When Ca₃SbBO₃ (space group P6₃/mmc) is calculated with r2SCANh, the calculated least direct gap is 3.35 eV, the calculated band gap with spin-orbit coupling is 2.87 eV, the density is 3.44 g/cm³ and the energy above competing phases is -46 meV/atom.
When Tl₃InZr₂O₁₀ (space group Pmc2₁) is calculated with DFT-r2SCAN, the volume is 13.7 Å³/atom.
We ran DFT-r2SCAN on BaSrTiO₄ (space group P4/nmm) and found that its volume is 14.4 Å³/atom.
When V_O in monoclinic LaTaO₄ (space group P2₁/c) is calculated with the study of a defect in DD-RSH-CAM (with r2SCAN's lattice and size correction), the defect's donor level by DD-RSH-CAM, below the conduction-band bottom is 1.26 eV and the defect's deepest level by DD-RSH-CAM, from the nearer band edge is 1.52 eV.
When SrY3Si8CN13 (space group P3) is calculated with r2SCAN0, the calculated least direct gap is 5.48 eV, the calculated band gap with spin-orbit coupling is 5.46 eV and the energy above competing phases is 14 meV/atom.
We ran DFT-r2SCAN on Zn₂PtRu₃O₁₂ (space group Cmmm) and found that its net moment is 0.00 μB/atom.
We ran r2SCAN+U+rVV10 on Zn₂Mo₃O₈ (space group P6₃mc) and found that its calculated band gap is 2.39 eV. When Zn2Mo3O8 (P63mc) is measured, the band gap is 1.55 eV (single crystal, photoelectrochemical photocurrent spectrum).
When a (0001)-oriented surface of Y₂Zr₇N₁₀ (space group P6₃/mmc) is calculated with DFT-r2SCAN, the surface energy is 0.56 J/m2.